{"compound": "Al2PN", "space_group": "P-4m2", "method": "r2SCAN", "volume per atom [Å³/atom]": 14.8}
{"compound": "Al2InP3", "space_group": "I-4m2, no. 119", "method": "PBEsol", "volume per atom [Å³/atom]": 22.0}
{"compound": "InAl3N4", "space_group": "Pm", "method": "PBE", "volume per atom [Å³/atom]": 11.9}
{"compound": "FeB-type ZrSi", "system": "-0.75% isotropic strain within the (010) plane", "method": "PET-OMAD-S (machine-learned potential)", "volume per atom [Å³/atom]": 17.1, "experiment": "unstrained ZrSi (Pnma): volume = 17.41 Å³/atom (diffraction)"}
{"compound": "tetragonal BaO2", "space_group": "I4/mmm", "system": "+1.6% biaxial strain in the (100) plane", "method": "PBE", "volume per atom [Å³/atom]": 18.1, "experiment": "unstrained BaO2 (I4/mmm): volume = 16.33 Å³/atom (diffraction)"}
{"compound": "Na6S5O", "space_group": "P3", "system": "+1% uniaxial strain along [1-100]", "method": "PBEsol", "volume per atom [Å³/atom]": 21.6}
{"compound": "Zn3HgCdS5", "space_group": "R3m, no. 160", "system": "+1.6% isotropic strain within the (0001) plane", "method": "PET-OMat-S (machine-learned potential)", "volume per atom [Å³/atom]": 23.1}
{"compound": "SnTiS3Se", "space_group": "P3m1, no. 156", "method": "PBE+D3(BJ)", "volume per atom [Å³/atom]": 20.4}
{"compound": "In2PAs", "space_group": "Ima2, no. 46", "method": "PBEsol", "volume per atom [Å³/atom]": 26.8}
{"compound": "Zr2HfN3", "space_group": "P2/m, no. 10", "method": "r2SCAN", "volume per atom [Å³/atom]": 11.9}
{"compound": "nitratine (NaNO3)", "space_group": "R-3c", "system": "-3% biaxial strain in the (0001) plane", "method": "PBE+D3", "volume per atom [Å³/atom]": 12.3, "experiment": "unstrained NaNO3 (R-3c): volume = 12.28 Å³/atom (diffraction)"}
{"compound": "InS", "space_group": "C2/m, no. 12", "system": "-0.5% isotropic strain within the (001) plane", "method": "revPBE+D3(BJ)", "volume per atom [Å³/atom]": 22.5, "experiment": "unstrained InS (Pnnm): volume = 23.29 Å³/atom (diffraction)"}
{"compound": "BiSnInAg9", "space_group": "Amm2, no. 38", "system": "+1.5% [100] uniaxial strain", "method": "MACE-MPA-0 (machine-learned potential)", "volume per atom [Å³/atom]": 20.1}
{"compound": "ZrGeO4", "space_group": "P-4m2, no. 115", "method": "PBE", "volume per atom [Å³/atom]": 11.0, "experiment": "ZrGeO4 (I41/a): volume = 10.41 Å³/atom (diffraction)"}
{"compound": "Y2GaAlN4", "space_group": "P3m1", "method": "PBEsol", "volume per atom [Å³/atom]": 14.3}
{"compound": "CdGe2ZnO4", "space_group": "P4mm", "system": "at 3 GPa", "method": "rev-vdW-DF2", "volume per atom [Å³/atom]": 13.4}